TiMoS2Se2 (space group P3m1) | r²SCAN+D3(BJ) | lattice constant a 3.313 Å | lattice constant c 12.50 Å | density 5.115 g/cm³ | mean distance to the nearest neighbour 2.456 Å | shortest distance from S to its first shell of neighbours 2.400 Å | longest distance from S to its first shell of neighbours 2.425 Å
Nb3W4Mo (space group P4/mmm) | r²SCAN | lattice constant a 3.207 Å | lattice constant c 12.89 Å | density 13.91 g/cm³ | mean distance to the nearest neighbour 2.771 Å
CsLiZrF6 (space group P312) | HSE06 | lattice constant a 5.505 Å | lattice constant c 6.517 Å | density 3.350 g/cm³ | mean distance to the nearest neighbour 2.133 Å | shortest distance from Li to its first shell of neighbours 2.074 Å | longest distance from Li to its first shell of neighbours 2.074 Å
Mn2Rh5Cu (space group I4/mmm), at a pressure of 12 GPa | GGA-PBEsol (remark: not the ground state) | lattice constant a 5.234 Å | lattice constant c 7.240 Å | density 11.52 g/cm³ | mean distance to the nearest neighbour 2.588 Å | shortest distance from Cu to its first shell of neighbours 2.588 Å | longest distance from Cu to its first shell of neighbours 2.617 Å
B20 RhSn, at a pressure of 1.5 GPa | r²SCAN | lattice constant a 5.144 Å | density 10.81 g/cm³ | mean distance to the nearest neighbour 2.694 Å | shortest distance from Sn to its first shell of neighbours 2.694 Å | longest distance from Sn to its first shell of neighbours 3.191 Å | change in volume -0.897 % [measured: RhSn (FeSi type (B20), P213) at ambient pressure: a = 5.131 Å (X-ray diffraction)]
Pd6AuCu (space group P4/mmm), uniaxial strain ε = +2.4% along [001] | r²SCAN | lattice constant a 3.868 Å | lattice constant c 7.968 Å | density 12.52 g/cm³ | mean distance to the nearest neighbour 2.722 Å | shortest distance from Cu to its first shell of neighbours 2.718 Å | longest distance from Cu to its first shell of neighbours 2.735 Å
TiCr2AlC2 (space group P6_3/mmc) | GGA-PBEsol | lattice constant a 2.882 Å | lattice constant c 17.68 Å | density 5.300 g/cm³ | mean distance to the nearest neighbour 2.096 Å | shortest distance from Al to its first shell of neighbours 2.670 Å | longest distance from Al to its first shell of neighbours 2.882 Å [measured: a = 2.926, c = 17.867 Å (295 K, powder X-ray diffraction), density = 5.04 g/cm³ (ceramic)]
CoNi3GeSi3 (space group R3) | r²SCAN | lattice constant a 6.338 Å | lattice constant c 7.783 Å | density 7.210 g/cm³ | mean distance to the nearest neighbour 2.344 Å | shortest distance from Ni to its first shell of neighbours 2.341 Å | longest distance from Ni to its first shell of neighbours 2.810 Å
Ta2SnSe4 (space group Imm2) | r²SCAN | lattice constant a 3.456 Å | lattice constant b 16.00 Å | lattice constant c 6.068 Å | density 7.880 g/cm³ | mean distance to the nearest neighbour 2.632 Å | shortest distance from Sn to its first shell of neighbours 2.851 Å
Cd2As3I (space group C2/c), biaxially strained by -1% in the (010) plane | r²SCAN | lattice constant a 8.440 Å | lattice constant b 9.765 Å | lattice constant c 7.971 Å | density 5.927 g/cm³ | mean distance to the nearest neighbour 2.602 Å | shortest distance from Cd to its first shell of neighbours 2.656 Å [measured: Cd2As3I (C2/c): a = 8.436, b = 9.594, c = 7.952 Å (diffraction structure refinement, on the paper's own axes)]
Pb2CSn (space group Ama2), +1.5% biaxial strain in the (001) plane | r²SCAN | lattice constant a 3.737 Å | lattice constant b 10.86 Å | lattice constant c 10.61 Å | density 8.414 g/cm³ | mean distance to the nearest neighbour 2.228 Å | shortest distance from Sn to its first shell of neighbours 2.144 Å
K2PtI6 (space group P4/mnc) | GGA-PBEsol | lattice constant a 7.417 Å | lattice constant c 11.88 Å | density 5.258 g/cm³ | mean distance to the nearest neighbour 2.887 Å [measured: a = 7.717, c = 11.454 Å (diffraction); K2PtI6 (Fm-3m): density = 4.96 g/cm³ (298 K)]
InMnVF6 (space group P312), -1.2% uniaxial strain along [11-20] | r²SCAN | lattice constant a 5.525 Å | lattice constant c 5.731 Å | density 3.709 g/cm³ | mean distance to the nearest neighbour 2.051 Å | shortest distance from V to its first shell of neighbours 1.932 Å | longest distance from V to its first shell of neighbours 1.980 Å
NaHg (space group Pmma), at 4 GPa, starting from the Pmma phase | r²SCAN | lattice constant a 5.084 Å | lattice constant b 3.134 Å | lattice constant c 5.431 Å | density 8.581 g/cm³ | mean distance to the nearest neighbour 3.096 Å | shortest distance from Hg to another atom 3.096 Å
Zr2Nb2C3 (space group C2/m) | r²SCAN | lattice constant a 10.96 Å | lattice constant b 3.273 Å | lattice constant c 5.547 Å | density 6.952 g/cm³ | mean distance to the nearest neighbour 2.208 Å | β of the conventional cell 104.0 °
CO2 (space group Pbcn), at a pressure of 4.5 GPa | HSE06+D3 | lattice constant a 4.447 Å | lattice constant b 5.841 Å | lattice constant c 5.432 Å | density 2.072 g/cm³ | mean distance to the nearest neighbour 1.160 Å | shortest distance from C to its first shell of neighbours 1.160 Å [measured: CO2 (solid, Pa-3) at ambient pressure: density = 1.565 g/cm³ (193 K)]